Measurements on NH6AsO4 (I-42d) find a refractive index of 1.5217 (tetragonal, at 589 nm, along c). PBE0 predicts that NH$_{6}$AsO$_{4}$ (ammonium dihydrogen arsenate) (space group I-42d) (remark: of the electrons alone, at long wavelengths) has a refractive index (RI) of 1.53 and a birefringence of 0.0770.

As measured, CdCr2S4 (Fd-3m) has a refractive index of 2.84 (polycrystal, at 10000 nm, hot-pressed). HSE06 hybrid DFT predicts that spinel cadmium chromium sulfide (on the r2SCAN+D4 structure) (remark: on the structure from r²SCAN+D4, of the electrons alone, at long wavelengths) has a refractive index (RI) of 2.71 and a birefringence of 0.000.

Measurements on BeAl2O4 (Pnma) find a refractive index of 1.74 (chrysoberyl, mean of principal indices) and a size of the birefringence of 0.009 (chrysoberyl, single crystal, at 589 nm). r2SCAN meta-GGA predicts that BeAl2O4 (space group Pnma) (on the r2SCAN+D4 structure) (remark: of the electrons alone, at long wavelengths) has a refractive index (RI) of 1.73 and a birefringence of 0.00693.

In experiments on CuBr (F-43m), the refractive index is 2.116 (at 589 nm). GGA-PBEsol predicts that zinc-blende copper(I) bromide (on the r2SCAN structure) (remark: on the structure from r²SCAN, of the electrons alone, at long wavelengths) has a refractive index (RI) of 2.61 and a birefringence of 0.000.

r2SCAN+D3 gives monoclinic aluminum molybdate (remark: D3 may have made this false; of the electrons alone, at long wavelengths) a refractive index (RI) of 1.77 and a birefringence of 0.0213.

As measured, Y3Al5O12 (Ia-3d) has a refractive index of 1.829 (garnet). HSE06+D3 gives YAG (YAG) (remark: of the electrons alone, at long wavelengths) a refractive index (RI) of 1.82 and a birefringence of 0.000.

As measured, Se (P3221) has a refractive index of 2.8 (trigonal, at 10600 nm, in the basal plane) and a size of the birefringence of 1.04 (trigonal). PBE+D3 predicts that t-selenium (remark: of the electrons alone, at long wavelengths) has a refractive index (RI) of 4.62 and a birefringence of 0.984.

Measurements on CaCO3 (Pnma) find a refractive index of 1.632 (aragonite, at 589 nm, mean of principal indices) and a size of the birefringence of 0.156 (aragonite, at 589 nm). r2SCAN0 predicts that aragonite calcium carbonate (remark: of the electrons alone, at long wavelengths) has a refractive index (RI) of 1.61 and a birefringence of 0.139.

r2SCAN+D3 predicts that LiZnPO$_{4}$ (lithium zinc phosphate) (space group Cc) (remark: of the electrons alone, at long wavelengths) has a refractive index (RI) of 1.61 and a birefringence of 0.0116.

In the lab, RbCl (Fm-3m) shows a refractive index of 1.479 (at 2000 nm). B3LYP predicts that rock-salt RbCl (space group Fm-3m) (remark: of the electrons alone, at long wavelengths) has a refractive index (RI) of 1.47 and a birefringence of 0.000.

In experiments on MnF2 (P42/mnm), the refractive index is 1.4 (single crystal, at 6000 nm) and the size of the birefringence is 0.029 (at 632 nm). r2SCAN+U with independent particles and r2SCAN+U's gap, at long wavelengths predicts that rutile MnF2 (space group P42/mnm) (on the r2SCAN+U structure) has a refractive index (RI) of 1.53 and a birefringence of 0.0234.

PBE+D3 predicts that KTP-type thallium titanyl phosphate (remark: D3 may have made this false; of the electrons alone, at long wavelengths) has a refractive index (RI) of 2.12 and a birefringence of 0.0770.

Experiment gives Mg(OH)2 (P-3m1) a refractive index of 1.566 (brucite, at 589 nm) and a size of the birefringence of 0.02 (brucite, single crystal, at 589 nm). revPBE+D3 predicts that brucite magnesium hydroxide (space group P-3m1) (remark: of the electrons alone, at long wavelengths) has a refractive index (RI) of 1.63 and a birefringence of 0.0113.

Experimentally, CeO2 (Fm-3m) has a refractive index of 2.42 (at 589 nm). r2SCAN with spin-orbit coupling, by independent particles and with the shift to HSE06's gap, at 589 nm predicts that ceria (CeO2) (space group Fm-3m) (on the r2SCAN structure) has a refractive index (RI) of 2.53 and a birefringence of 0.000.

In experiments on KTaO3 (Pm-3m), the refractive index is 2.24 (cubic perovskite, at 633 nm, 298 K). r2SCAN with independent particles and HSE06's gap, at 589 nm gives cubic KTO (on the r2SCAN structure) a refractive index (RI) of 2.18 and a birefringence of 0.000.

As measured, CuB2O4 (I-42d) has a refractive index of 1.75 (at 589 nm) and a size of the birefringence of 0.0031 (at 800 nm, 293 K, static birefringence at the 1.55 eV probe energy). r2SCAN with independent particles and HSE06's gap, at 589 nm gives copper metaborate CuB2O4 (with r2SCAN cell and atomic positions) a refractive index (RI) of 1.80 and a birefringence of 0.0517.

Experimentally, BaMgF4 (Cmc21) has a refractive index of 1.4674 (single crystal, greatest principal value). HSEsol gives BaMgF$_{4}$ (barium magnesium fluoride) (space group Cmc2$_{1}$) (remark: of the electrons alone, at long wavelengths) a refractive index (RI) of 1.48 and a birefringence of 0.0291.

In the lab, LiCl (Fm-3m) shows a refractive index of 1.662 (at 589 nm, 298 K). HSE06+D3 predicts that rock-salt lithium chloride (remark: of the electrons alone, at long wavelengths) has a refractive index (RI) of 1.71 and a birefringence of 0.000.

PBEsol+U gives Dy-211 (BaDy$_{2}$CuO$_{5}$) (on the r2SCAN+D4 structure) (remark: on the structure from r²SCAN+D4, of the electrons alone, at long wavelengths) a refractive index (RI) of 2.29 and a birefringence of 0.168.

r2SCAN meta-GGA predicts that Bi2Mo3O12 (space group P21/c) (remark: of the electrons alone, at long wavelengths) has a refractive index (RI) of 2.25 and a birefringence of 0.151.

Experiment gives Sb2S3 (Pnma) a refractive index of 3.308 (at 1550 nm, crystalline state, ellipsometry) and a size of the birefringence of 0.75 (stibnite, single crystal, at 589 nm, difference of two measured principal indices). revPBE+D3 gives stibnite Sb2S3 (space group Pnma) (remark: of the electrons alone, at long wavelengths) a refractive index (RI) of 4.02 and a birefringence of 0.744.

Experimentally, ZnSe (F-43m) has a refractive index of 2.4 (mean value). GGA-PBE predicts that zinc-blende ZnSe (space group F-43m) (remark: of the electrons alone, at long wavelengths) has a refractive index (RI) of 2.72 and a birefringence of 0.000.

HSE06 hybrid DFT predicts that orthorhombic samarium aluminate (remark: of the electrons alone, at long wavelengths) has a refractive index (RI) of 1.98 and a birefringence of 0.0323.

r2SCAN meta-GGA predicts that orthorhombic bismuth(III) sulfide (remark: of the electrons alone, at long wavelengths) has a refractive index (RI) of 3.31 and a birefringence of 0.644.